First-principles data

corundum-type V2O3 by DFT-PBE → mean atomic volume 9.9 Å³/atom; vs measured: volume = 9.91 Å³/atom (diffraction)
ErSi2 (P6/mmm) by MS2 → mean atomic volume 18.0 Å³/atom
AlB2-type MgB2 by r2SCANh → mean atomic volume 9.5 Å³/atom; vs measured: volume = 9.68 Å³/atom (diffraction)
VCuLiO4 (Imma) by r2SCAN0 → mean atomic volume 10.0 Å³/atom; vs measured: volume = 10.26 Å³/atom (diffraction)
rock-salt PbSe (Fm-3m) by DFT-PBE → mean atomic volume 30.0 Å³/atom; vs measured: volume = 28.67 Å³/atom (298 K, diffraction)
TaPbSe2 (P-6m2) by optB86b-vdW → mean atomic volume 24.3 Å³/atom; vs measured: volume = 23.96 Å³/atom (diffraction)
Heusler SnMnNi2 (Fm-3m) by LAK → mean atomic volume 14.4 Å³/atom; vs measured: volume = 13.91 Å³/atom (diffraction)
rock-salt LaS (Fm-3m) by LAK → mean atomic volume 26.6 Å³/atom; vs measured: volume = 25.08 Å³/atom (diffraction)
half-Heusler SnIrMn by optB88-vdW → mean atomic volume 19.3 Å³/atom; vs measured: volume = 19.69 Å³/atom (diffraction)
cubic RbBH4 (F-43m) by DFT-PBEsol → mean atomic volume 13.4 Å³/atom
LuFe2O4 (R-3m) by PBE+U → mean atomic volume 12.7 Å³/atom; vs measured: volume = 12.34 Å³/atom (diffraction)
α-BeCl2 (Ibam) by r2SCANh → mean atomic volume 23.7 Å³/atom; vs measured: volume = 22.58 Å³/atom (diffraction)
rock-salt VO (Fm-3m) by MS2 → mean atomic volume 9.7 Å³/atom; vs measured: volume = 8.74 Å³/atom (diffraction)
TiAg2Cs2S4 (P42/mcm) by r2SCANh → mean atomic volume 28.2 Å³/atom; vs measured: volume = 27.35 Å³/atom (153 K, diffraction)
CdTl4I6 (P4/mnc) by DFT-PBEsol → mean atomic volume 35.4 Å³/atom; vs measured: volume = 37.12 Å³/atom (diffraction)
GaYBa2Te5 (Cmc21) by PBE+D3 → mean atomic volume 34.4 Å³/atom; vs measured: volume = 34.73 Å³/atom (153 K, diffraction)
fluorite-type Ga2Au by revTPSS → mean atomic volume 18.7 Å³/atom; vs measured: volume = 18.57 Å³/atom (diffraction)
ZnHoCsTe3 (Cmcm) by DFT-PBEsol → mean atomic volume 34.7 Å³/atom; vs measured: volume = 35.31 Å³/atom (153 K, diffraction)
alpha-MnS by DFT (LDA) → mean atomic volume 13.8 Å³/atom; vs measured: volume = 17.82 Å³/atom (diffraction)
delafossite PdCoO2 by HSE06+D3 → mean atomic volume 9.9 Å³/atom
Li2In2GeS6 (Cc) by AM05 → mean atomic volume 22.9 Å³/atom; vs measured: volume = 22.29 Å³/atom (296 K, diffraction)
Fe2MnSi (Fm-3m) by PBE0 → mean atomic volume 12.9 Å³/atom; vs measured: volume = 10.92 Å³/atom (diffraction)
ZrGeTe4 (Cmc21) by HSE06+D3 → mean atomic volume 27.3 Å³/atom; vs measured: volume = 29.04 Å³/atom (150 K, diffraction)
Al3Pd2Sm (P6/mmm) by BLYP → mean atomic volume 18.8 Å³/atom; vs measured: volume = 17.76 Å³/atom (diffraction)